{"formula": "orthorhombic Sc2InGaN4", "sg": "No. 47", "case": "neutral interstitial lithium (Li_i), 32-atom supercell, referenced to the pure elements", "xc": "rMS-RPBEl", "remark": "doubtful: it includes the strain energy of another functional's geometry", "defect formation energy [eV]": 2.3}
{"formula": "monoclinic InGa2Al2P5", "sg": "No. 8", "case": "neutral gallium-site vacancy (VGa) (site 1 of 2), 30-atom supercell, referenced to the pure elements", "xc": "DFT-r2SCAN", "defect formation energy [eV]": 5.2}
{"formula": "monoclinic Ag2Cr3TaS8", "sg": "No. 10", "case": "neutral sulfur-site vacancy (VS) (next to 2 Ag and 3 Cr), 28-atom host supercell", "xc": "DFT-r2SCAN", "remark": "not the ground state", "mean outward shift of the defect site's first shell of neighbours [Å]": -0.432, "largest shift of a host atom [Å]": 1.400}
{"formula": "(100) orthorhombic Rb2PdSe2 surface", "sg": "No. 71", "case": "7.6 Å thin film", "xc": "DFT-r2SCAN", "surface energy [J/m²]": 0.7}
{"formula": "orthorhombic BaPdCl4", "sg": "No. 60", "case": "copper-for-palladium substitution (CuPd), 1 out of 4", "xc": "PBEsol+SOC", "net spin moment of the cell [μB]": 1.002, "largest spin moment on one atom [μB]": 0.471, "largest orbital moment on one atom, in size [μB]": 0.075}
{"formula": "monoclinic B4PAsBiSb", "sg": "No. 6", "xc": "DFT-HSE06", "energy of mixing from B4PAsSb2 and B4PAsBi2 in the R3m structure [meV/atom]": 2.384}
{"formula": "Ag2RhCl6", "sg": "R-3", "xc": "BEEF-vdW", "remark": "doubtful: it includes the strain energy of another functional's geometry", "energy of formation [eV per atom]": -0.6}
{"formula": "rhombohedral La2YScO6", "sg": "No. 146", "xc": "DFT-HSE06", "elastic Debye temperature [K]": 410.4}
{"formula": "monoclinic GeSeS", "sg": "No. 7", "xc": "GLLB-SC", "mean electron mass [electron masses]": 0.68}
{"formula": "monoclinic Al3B5N5P3", "sg": "No. 8", "case": "neutral boron-site vacancy (VB) (site 1 of 5), 32-atom host supercell", "xc": "vdW-DF-cx", "remark": "doubtful: the cell, or its vacuum, may be too small for this result", "calculated widest gap near the Fermi level [eV]": 1.101}
{"formula": "monoclinic ordered Si0.5Ge0.3Sn0.2", "sg": "No. 8", "xc": "PET-OMAD-S (machine-learned potential)", "volume [Å³ per atom]": 23}
{"formula": "CaAl2Se4", "sg": "I422", "case": "(100) surface, 3.7 Å film", "xc": "GW (G₀W₀@r²SCAN)", "calculated smallest direct gap [eV]": 5.626}
{"formula": "Sb2S2Te", "sg": "R-3m", "case": "sheet, 3 layers", "xc": "HSE06+D3", "calculated smallest direct gap [eV]": 1.457}
{"formula": "trigonal La2RhPtP2", "sg": "No. 156", "case": "neutral lanthanum-site vacancy (VLa), 54-atom host supercell", "xc": "DFT-HSE06", "density of states within about 0.4 eV of the Fermi level [states/eV per atom]": 0.282}
{"formula": "tetragonal CuAsO4", "sg": "No. 82", "case": "neutral copper antisite on the arsenic site (CuAs), 24-atom host supercell", "xc": "DFT-PBEsol", "calculated gap between filled and empty levels [eV]": 0.101}
{"formula": "hexagonal CrPt3", "sg": "No. 194", "experimental value": "CrPt3 (Pm-3m): volume 14.52 Å³/atom (diffraction)", "xc": "TM", "volume [Å³ per atom]": 14}
{"formula": "Pd3RhNi", "sg": "Cm", "xc": "DFT-PBEsol", "density of states within about 0.4 eV of the Fermi level [states/eV per atom]": 1.576, "spin polarisation near the Fermi level [%]": -18.84, "largest spin moment on one atom [μB]": 0.837, "energy of mixing from Rh4Ni and Pd4Ni in the I4/m structure [meV/atom]": 47.47}
{"formula": "hexagonal La2PdAs2", "sg": "No. 194", "case": "platinum-for-palladium substitution (PtPd), 1 out of 6", "xc": "r²SCAN+rVV10", "substitution energy [eV]": -0.2}
{"formula": "monoclinic Nb2MoAl9", "sg": "No. 12", "case": "neutral molybdenum antisite on the aluminum site (MoAl) (site 3 of 5), 36-atom host supercell", "xc": "AM05", "density of states within about 0.4 eV of the Fermi level [states/eV per atom]": 0.391, "net spin moment of the cell [μB]": 0.000, "largest spin moment on one atom [μB]": 0.000}
{"formula": "orthorhombic ordered Ta0.125Nb0.875P", "sg": "No. 35", "case": "oxygen-for-phosphorus substitution (OP) (site 3 of 5), 12.5% O doping", "xc": "WC", "density of states within about 0.4 eV of the Fermi level [states/eV per atom]": 0.356}
{"formula": "La2SbSe", "sg": "R-3m", "case": "(11-20) surface, 11.1 Å film", "xc": "HSEsol", "density of states within about 0.2 eV of the Fermi level [states/eV per atom]": 0.428}
{"formula": "trigonal BaMgAu", "sg": "No. 157", "case": "neutral magnesium antisite on the barium site (MgBa), 27-atom host supercell", "xc": "DFT-PBEsol", "density of states within about 0.4 eV of the Fermi level [states/eV per atom]": 0.629}
{"formula": "FeCo2Ni", "sg": "P4mm", "case": "(110) surface, 3.5 Å film", "xc": "HISS", "net moment [μB per atom]": 2.0}
{"formula": "Sc3As2S", "sg": "Immm", "case": "(010) surface, 8.0 Å film", "xc": "MS-PBEl", "work function [eV]": 3.2}